DFT results

rock-salt SnTe (Fm-3m) was studied in DFT (r2SCAN), where its mean atomic volume equals 32.3 Å3/atom. When it is measured, the volume is 31.45 Å³/atom (diffraction).